Simulation summary

Calculations on a Zn atom occupying a Cu lattice site in Cu<sub>2</sub>K<sub>3</sub>RbAs<sub>2</sub> in Pm, monoclinic (1 out of 8) with HSE06 (remark: doubtful) yield a net spin moment of the cell of 0.000 μB and a largest spin moment on one atom of 0.000 μB. Calculations on PtTa in Pmma, orthorhombic with r2SCAN+SOC yield a density of states within about 0.4 eV of the Fermi level of 0.503 states/eV per atom. With r2SCAN, we obtain for the (110) surface plane of SnPb<sub>3</sub>Se<sub>4</sub> in P4/mmm, tetragonal (d<sub>slab</sub> = 12.1 Å) an ionization potential of 4.40 eV. Calculations on ScY<sub>2</sub>C in C2/c, monoclinic with PBEsol (remark: doubtful: it relaxed to a cell whose proportions differ from the given one's by over 8%) yield a volume of 22.6 Å³ per atom. With HSEsol, we obtain for the (110) surface plane of Al<sub>2</sub>RhTa in P4/mmm, tetragonal (d<sub>slab</sub> = 4.1 Å) (remark: doubtful) a density of states within about 0.2 eV of the Fermi level of 0.531 states/eV per atom. Calculations on the (010) surface of Na2Cu2ZrS4 in C2/m (3.7 Å film) with HSE12s yield a calculated band gap of 3.33 eV. With PBEsol, we obtain for the (100) surface plane of CuZrSiP in P4/nmm, tetragonal (d<sub>slab</sub> = 5.3 Å) a work function of 4.72 eV. With r2SCAN, we obtain for the (100) surface plane of Sn<sub>2</sub>AuPtSr in P4/nmm, tetragonal (d<sub>slab</sub> = 4.7 Å) a density of states within about 0.2 eV of the Fermi level of 0.474 states/eV per atom. Calculations on the (100) surface plane of Al<sub>4</sub>InP<sub>2</sub>As<sub>3</sub> in Imm2, orthorhombic (d<sub>slab</sub> = 8.0 Å) with PBEsol yield a surface energy of 0.79 J/m². With PBEsol, we obtain for Ag<sub>3</sub>Au<sub>2</sub>Y<sub>3</sub> in P-62m, hexagonal a lowest optical phonon at the zone centre (negative if imaginary) of 58.39 cm⁻¹. With HSE06, we obtain for neutral Ga on the Al site (3-fold site) in Al<sub>2</sub>Ga<sub>5</sub>N<sub>5</sub>P<sub>2</sub> in P1, triclinic (28-site supercell) a calculated widest gap near the Fermi level of 0.924 eV and a calculated gap between filled and empty levels of 0.924 eV. Calculations on a neutral missing Hf atom (site 2 of 2) in TiHf<sub>2</sub>GeO<sub>8</sub> in P2, monoclinic (36-atom supercell, referenced to the pure elements) with PBEsol (remark: doubtful: two programs disagree under PBEsol) yield a defect formation energy of 15.83 eV. With HSE06, we obtain for the (101) surface plane of paratellurite (tellurium dioxide) (d<sub>slab</sub> = 8.1 Å) an ionization potential of 6.78 eV. Calculations on the (110) surface plane of Al<sub>4</sub>NiRh<sub>5</sub> in P4/mmm, tetragonal (d<sub>slab</sub> = 8.4 Å) with MACE-MPA-0 (machine-learned potential) yield a surface energy of 1.89 J/m². Calculations on tantalum tetrachloride in C2/m, monoclinic with r2SCAN+D3(BJ) yield a lattice constant a of 11.84 Å, a lattice constant b of 6.759 Å and a lattice constant c of 8.194 Å. In experiments on it, a = 11.898, b = 6.775, c = 8.145 Å (diffraction cell quoted from ICSD 402406, on the paper's own axes). With HSE06, we obtain for the (001) surface plane of FeY<sub>2</sub>C<sub>2</sub> in C2/m, monoclinic (d<sub>slab</sub> = 16.9 Å) (remark: doubtful: it includes the strain energy of another functional's geometry) a surface energy of 1.90 J/m². With SevenNet-l3i5 (machine-learned potential), we obtain for the (0001) surface plane of Cu<sub>2</sub>NiMg<sub>4</sub> in R-3m, rhombohedral (d<sub>slab</sub> = 21.0 Å) a surface energy of 0.66 J/m². With HSE06, we obtain for perovskite yttrium scandate a lattice constant a of 5.693 Å, a lattice constant b of 7.917 Å, a lattice constant c of 5.412 Å, a density of 4.952 g/cm³, a mean distance to the nearest neighbour of 2.113 Å and a shortest distance between two atoms of 2.073 Å. Measurements on it find a density of 4.931 g/cm³ (perovskite, from unit-cell volume). With HSE06+D3(BJ), we obtain for GaSI in Pmn21 a shear modulus (Hill average) of 14.18 GPa, a Young's modulus (Hill average) of 34.98 GPa and a Poisson's ratio (Hill average) of 0.234. With PBEsol, we obtain for the (001) surface plane of PdBaSi in P2<sub>1</sub>3, cubic (d<sub>slab</sub> = 6.6 Å) a density of states within about 0.2 eV of the Fermi level of 0.561 states/eV per atom. Calculations on the (11-20) surface of UCuGa in P63/mmc (4.6 Å film) with r2SCAN yield a net moment of 1.12 μB per atom. Calculations on scandium tantalate in Cmmm, orthorhombic with r2SCAN yield a calculated band gap of 3.05 eV. Calculations on a (0001) film of Co (about 10 Å thick) with PBEsol+SOC yield a work function of 5.10 eV. Calculations on a Cd atom occupying a Pd lattice site in MnP-type palladium monosilicide (1 out of 16) with HSE06 (remark: doubtful: it includes the strain energy of another functional's geometry) yield a substitution energy of 3.13 eV. With HSE06, we obtain for AgK<sub>2</sub>Rb<sub>3</sub>Sb<sub>2</sub> in R-3m, rhombohedral a calculated widest gap near the Fermi level of 1.401 eV and a calculated gap between filled and empty levels of 1.401 eV. Calculations on the (010) surface plane of Ga<sub>4</sub>Mg<sub>2</sub>Ca<sub>3</sub> in C2/m, monoclinic (d<sub>slab</sub> = 9.0 Å) with BEEF-vdW yield a work function of 3.66 eV. Calculations on an isolated sheet of TlRuOCl<sub>4</sub> in C2/m, monoclinic (2L) with LDA yield a calculated band gap of 0.00 eV. Calculations on a neutral Ga vacancy (site 1 of 3) in Sr2Zn3Ga4Si in P-4m2 (30-atom cell) with r2SCAN yield a mean outward shift of the defect site's first shell of neighbours of -0.047 Å and a largest shift of a host atom of 0.160 Å. Calculations on Cr<sub>6</sub>TiP<sub>4</sub> in P-6m2, hexagonal with PBEsol+DMFT yield a largest lasting moment of a d shell in the paramagnet of 0.638 μB and a largest instantaneous moment of a d shell of 2.043 μB. With HSE06+D3(BJ), we obtain for Sn substituting for Bi in SrBi2O4 in R-3m (1 in 8) a calculated gap between filled and empty levels of 0.000 eV. With HISS, we obtain for an isolated sheet of TlCaTeI in R3m, rhombohedral (1-layer-thick film) (remark: doubtful) an electron affinity of 3.52 eV. With HSE06, we obtain for a Sb atom occupying a Bi lattice site in tristrontium dibismuthide in R-3c, rhombohedral (1 out of 12) a calculated widest gap near the Fermi level of 1.052 eV and a calculated gap between filled and empty levels of 1.052 eV.